Computed values

BEEF-vdW run on Cu3Au-type ScIr3, at a pressure of 2 GPa finished: DOS within ~0.2 eV of E_F = 1.051 states/eV per atom, mean carrier speed at the Fermi energy = 3.888 10⁵ m/s, polycrystalline shear modulus in the Voigt-Reuss-Hill approximation = 114.1 GPa, VRH-averaged elastic modulus E = 296.0 GPa, elastic constant C11 = 327.8 GPa, elastic constant C12 = 202.1 GPa
r2SCAN run on Bi1 Cd2 Cl1 (R3m) (remark: without LO-TO splitting) finished: highest-frequency Γ mode without LO–TO splitting = 152 1/cm
MACE-MPA-0 (machine-learned potential) run on Ag3 Co12 Pd1 (P-6m2) finished: lowest Γ-point phonon frequency excluding acoustic modes (imaginary reported as negative) = 31.86 1/cm
r2SCAN run on Zr5PtFe4 (P4/mmm), spins ferromagnetic finished: net magnetization = 0.2 μB/atom
r2SCAN run on Hf1 K2 Li2 S4 (C2/m), using the K2Li2HfSe4 cell parameters finished: bulk modulus = 20 GPa
HSE06 run on Cu2MnI4 (Fmm2) finished: computed VBM–CBM gap = 3.3 eV
MACE-MPA-0 (machine-learned potential) run on C15 ZrMo2 (Fd-3m) finished: formation energy per atom = -0.1 eV per atom; vs measured: formation enthalpy = -17.4 kJ/mol, or -0.06011 eV/atom (powder, high-temperature direct synthesis calorimetry)
rVV10 run on CoNi2CuSn4 (P3m1), +1.12% shear strain between [0001] and [11-20] finished: computed VBM–CBM gap = 0.0 eV
r2SCAN run on Au5 Si1 Zn4 (P4/mmm) finished: DOS within ~0.2 eV of E_F = 0.243 states/eV per atom
HSE06 run on Cd1 In1 Li1 Se3 (Cm), biaxial ε_∥ = +1%, (010) plane finished: computed VBM–CBM gap = 2.0 eV
MS-B86bl run on VSe3 (Cmcm), at 1 GPa finished: DOS within ~0.2 eV of E_F = 0.386 states/eV per atom
HLE17 run on MoW3 (Cmcm), on the lattice of MoCr3 finished: computed VBM–CBM gap = 0.0 eV